rhombohedral RbLuO$_2$ (R$\bar{3}$m) by GGA-PBE => net spin moment 0.00 μB/atom
Lu2O2(SeO3) (Cc) by r²SCAN+rVV10 => mean atomic volume 12.7 Å³/atom
orthorhombic ThIrB (P2$_1$2$_1$2$_1$) by r²SCAN => E$_{form}$ -0.75 eV atom⁻¹
rhombohedral BaSc(BO$_3$)(CO$_3$) (R3c) by GGA-PBE => density 3.75 g/cm³, decomposition energy ΔE$_d$ (compound minus competing phases) 13 meV atom⁻¹, cohesive energy E$_c$ 6.52 eV atom⁻¹
hexagonal Zr$_2$BeSiS (P$\bar{6}$m2) by HSE => calculated band gap 0.00 eV
monoclinic AgGaSeS (P2$_1$/c) by GGA-PBE => mean atomic volume 22.2 Å³/atom
hexagonal U$_3$CuSb$_5$ (P6$_3$/mcm) by r²SCAN+rVV10 => density 10.35 g/cm³, decomposition energy ΔE$_d$ (compound minus competing phases) 93 meV atom⁻¹, cohesive energy E$_c$ 4.46 eV atom⁻¹, DOS(E$_F$) 0.91 per eV per atom
triclinic diboron trioxide (P1) by DD-r²SCANH => E$_g$^dir − E$_g$ (DD-r2SCANH) 0.02 eV
rhombohedral PoSeS (R3m) by r²SCAN+rVV10 => density 6.29 g/cm³, decomposition energy ΔE$_d$ (compound minus competing phases) -21 meV atom⁻¹, cohesive energy E$_c$ 2.84 eV atom⁻¹
CoO (C2) by r²SCAN+U (remark: the magnetic order is undecided) => net spin moment 0.01 μB/atom
HfS2 (P63mc) by HSE => calculated band gap 1.94 eV [experiment: HfS2 (phase not stated): band gap 2.0 eV (bulk)]
Mn3Al2Ge3O12 (Ia-3d) by r²SCAN+U => mean atomic volume 10.5 Å³/atom
tetragonal NaAgHgO$_2$ (I4mm) by r²SCAN => E$_{form}$ -0.67 eV atom⁻¹
monoclinic KCr$_2$O$_4$ (P2$_1$/m) by r²SCAN => density 3.72 g/cm³, cohesive energy E$_c$ 5.00 eV atom⁻¹, DOS(E$_F$) 0.56 per eV per atom
orthorhombic CsMn$_4$PSe$_3$ (Amm2) by r²SCAN+rVV10 => E$_{form}$ -0.91 eV atom⁻¹
tetragonal Sr$_2$MnReO$_6$ (I4/mmm) by r²SCAN => net spin moment 0.30 μB/atom [experiment: Sr2MnReO6 (double perovskite, P21/c): saturation moment per atom 0.28 μB (4.2 K, at 5 T)]
ScTe (P63/mmc), no spin by r²SCAN => density 5.61 g/cm³, cohesive energy E$_c$ 4.43 eV atom⁻¹, DOS(E$_F$) 1.151 per eV per atom [experiment: ScTe (hexagonal, P63/mmc): density 5.65 g/cm³ (298 K)]
ZnSO4 (I-4) by GW (G0W0@r²SCAN) => calculated band gap 8.45 eV
trigonal AlSiCN (P3m1) by HSEsol => calculated minimum vertical gap between the valence and conduction bands 5.44 eV, density 3.29 g/cm³, decomposition energy ΔE$_d$ (compound minus competing phases) 34 meV atom⁻¹
SrPt4Si4 (P42/nmc) by r²SCAN => density 10.63 g/cm³, cohesive energy E$_c$ 5.53 eV atom⁻¹, DOS(E$_F$) 0.27 per eV per atom
tetragonal Na$_3$Ca$_2$Ru$_2$Si$_2$ (I4/mmm) by r²SCAN => mean atomic volume 26.1 Å³/atom
triclinic CoRuF$_8$ (P$\bar{1}$) by r²SCAN => mean atomic volume 13.0 Å³/atom
tetragonal TlScTe$_2$ (I4/mcm) by r²SCAN+rVV10 => E$_{form}$ -0.91 eV atom⁻¹
monoclinic Fe$_4$SiO$_5$(PO$_4$)F (P2/m) by r²SCAN+U => E$_{form}$ -2.20 eV atom⁻¹
orthorhombic Au$_4$I$_3$Cl (Cmm2) by rev-vdW-DF2 => E$_{form}$ -0.07 eV atom⁻¹
orthorhombic Sc$_5$Ga$_{13}$ (Cmmm) by r²SCAN => mean atomic volume 17.1 Å³/atom
cubic Tb$_2$Mn$_2$O$_7$ (Fd$\bar{3}$m) by r²SCAN+U => mean atomic volume 11.2 Å³/atom
monoclinic Mn$_2$HF$_3$ (Cc) by a test of r²SCAN+U's magnetic order (no splitting calculated) => average altermagnetic splitting ⟨ΔE⟩ from HSE06 0.000 eV
Al(OH)3 (P212121) by r²SCAN => mean atomic volume 6.7 Å³/atom [experiment: Al(OH)3 (P21/c): volume 7.54 Å³/atom (diffraction)]
monoclinic Li$_3$Co$_2$FeO$_6$ (C2/m) by r²SCAN+U => E$_{form}$ -1.71 eV atom⁻¹
triclinic Li$_2$VIO$_7$ (P1) by r²SCAN+U => calculated minimum vertical gap between the valence and conduction bands 1.68 eV
orthorhombic RbAuO$_2$ (Cmcm) by r²SCANh => E$_{form}$ -0.85 eV atom⁻¹